DFT results

Compound, Symmetry, Case, Theory, Remark, Average volume per atom [Å³ per atom], measured
Sc2RuBiO6, R3, +0.75% biaxial strain in the (0001) plane, DFT (PBE), -, 12.8, -
trigonal Ge15Si, "P3m1, no. 156", -, SCAN, -, 22.5, -
Ge3SiO8, P2/m, +1.6% uniaxial strain along [001], rigid-ion Morse (force field), -, 9.2, -
hexagonal aluminum nitride, "P-6m2, no. 187", -, WC, -, 9.0, AlN (P63mc): volume 10.43 Å³/atom (diffraction)
hexagonal Hg3PAs, "P-6m2, no. 187", -, SevenNet-l3i5 (machine-learned potential), -, 26.7, -
rhombohedral Pb2Ni3S2, "R-3m, no. 166", under biaxial strain of +3% in the (0001) plane, DFT-LDA, -, 17.1, unstrained Pb2Ni3S2 (R-3m): volume 17.51 Å³/atom (diffraction)
monoclinic AgCoTe4, "P2_1/c, no. 14", -, DFT (PBEsol), -, 23.1, -
trigonal PbSi3C3Sn, "P3m1, no. 156", uniaxial strain ∥ [11-20]: -3%, rev-vdW-DF2, "doubtful: the cells may differ in a second way, such as a distortion that only some of them made, so their differences needn't come from the stated change", 15.2, -
TiZrS3O, Amm2, -, SevenNet-l3i5 (machine-learned potential), -, 19.1, -
monoclinic MnTeO3F, "P2_1/c, no. 14", -, PBE+U, -, 14.0, -
orthorhombic AlSc3N4, "Pmmm, no. 47", under biaxial strain of +1.5% in the (100) plane, DFT (PBEsol), -, 10.8, -
trigonal Mo2Se3Te, "P3m1, no. 156", "P3m1 ordered phase, 6% dissimilar pairs", PET-OMat-S+D3(BJ) (machine-learned potential), -, 20.8, -
hexagonal Sc2MgSiO6, "P-6m2, no. 187", under 3 GPa, PBE+rVV10L, -, 10.7, -
orthorhombic In3PAs2, "Imm2, no. 44", -, PET-OMAD-S (machine-learned potential), -, 27.3, -
trigonal MoNbS2Se2, "P3m1, no. 156", -, PBE+D3(BJ), -, 19.2, -
hexagonal NbTaN2, "P-6m2, no. 187", -, DFT (PBE), -, 10.9, -
SnGe5Si2, R3m, at 4.5 GPa, DFT (PBE), -, 22.9, -
rhombohedral Cu2Ni2Co, "R3m, no. 160", -, DFT (PBE), -, 11.3, -
trigonal Bi2LaLi3, "P-3m1, no. 164", -, r²SCAN+D3(BJ)-ATM, -, 24.1, "volume 24.06 Å³/atom (200 K, diffraction)"
tetragonal NiPdSi2, "P4mm, no. 99", under 3 GPa, DFT (PBEsol), -, 12.5, -
cubic thorium dodecaboride, "Fm-3m, no. 225", under 2.5 GPa, r²SCAN+rVV10, -, 8.3, -
tetragonal NiCoFe2, "P4/mmm, no. 123", -, DFT (PBEsol), -, 11.0, -
rhombohedral SnSi4CGe4, "R3m, no. 160", under 4 GPa, DFT (PBEsol), -, 19.4, -
loellingite iron diarsenide, -, -, DFT (PBE), -, 15.4, volume 15.24 Å³/atom (diffraction)
trigonal HgCd4S5, "P3m1, no. 156", "P3m1 ordered phase, 10% dissimilar pairs", PET-OMAD-S (machine-learned potential), -, 24.9, -
hexagonal SnAlZr4, "P-6m2, no. 187", -, DFT (PBE), -, 21.7, -
monoclinic hafnium titanate, "C2/m, no. 12", uniaxial strain ∥ [010]: +3%, DFT (PBEsol), -, 12.7, -
B2 AlRh, Pm-3m, -, PET-OMat-S (machine-learned potential), -, 13.5, -
hexagonal AlGaSc2O6, "P-6m2, no. 187", -, SevenNet-l3i5+D3(BJ) (machine-learned potential), -, 10.8, -
HfTi4V2N7, R3m, -, DFT (PBE), -, 9.7, -
trigonal ZrHfBa2Te6, "P-3m1, no. 164", under 2 GPa, DFT (PBE), -, 33.1, -
orthorhombic silver copper sulfide, "Cmcm, no. 63", -, DFT-LDA, -, 17.0, volume 18.00 Å³/atom (diffraction)